Co4Se3S5 in R3 was studied in r2SCAN meta-GGA, where its E_form equals -0.4 eV/atom.
Within HSE06 hybrid DFT, KY(SO4)2 in R32 is found to have a theoretical E_gap of 7.4 eV.
Within r2SCAN meta-GGA, HfNi2Zn in Fm-3m is found to have a magnetization M of 0.0 Bohr magnetons per atom.
TiMn2 in R-3m (double counting: fixed, kelvin: 300) was studied in PBEsol+DMFT at 300 K with a fixed double counting, paramagnetic, where its DMFT gap in the paramagnetic phase equals 0.0 eV, its DMFT quasiparticle mass enhancement m*/m_b equals 2.1, its linear specific-heat coefficient γ (DMFT, per f.u.) equals 31.8 mJ/(mol K²), its largest PM-state long-lived site magnetic moment along one axis calculated with DMFT equals 0.8 Bohr magnetons and its highest DMFT-calculated instantaneous local moment along the quantization axis equals 2.27 Bohr magnetons.
Measurements on LaOI (P4/nmm) find an optical gap of 4.82 eV (powder, diffuse reflectance edge). Within HSE06 hybrid DFT, LaOI in P4/nmm is found to have a theoretical E_gap of 4.6 eV.
Within r2SCAN+D4, ZrSeS in P3m1 is found to have an E_form of -1.7 eV/atom.
RbMg8Se8Br in Imm2 was studied in r2SCANh, where its theoretical smallest valence-to-conduction band separation at the same k-point equals 3.58 eV, its density ρ equals 3.23 g/cc and its energy relative to competing phases equals 72 meV atom⁻¹.
Within r2SCAN meta-GGA, CuMo2O7 in P-1 is found to have a theoretical E_gap of 1.3 eV.
Within r2SCAN meta-GGA, LaAl2Si2 in P-3m1 is found to have a magnetization M of 0.0 Bohr magnetons per atom.
Ca2Mn2CoSi3 in P4/nmm was studied in r2SCAN meta-GGA, where its E_form equals -0.5 eV/atom.
Within r2SCAN+rVV10, Sc2C in P6_3mc is found to have a density ρ of 3.18 g/cc, an energy relative to competing phases of 16 meV atom⁻¹, an E_coh per atom of 5.95 eV/atom and a Fermi-level density of states of 0.16 per eV per atom.
Within r2SCAN+rVV10 with independent particles and G0W0's gap, at 589 nm, TiP2O6 in R-3 (gap: G0W0, wavelength: 589, thickness: 500) is found to have a sub-direct-gap refractive index n(589 nm) of 1.89 and a birefringence Δn at 589 nm for a photon energy below the direct gap of 0.042.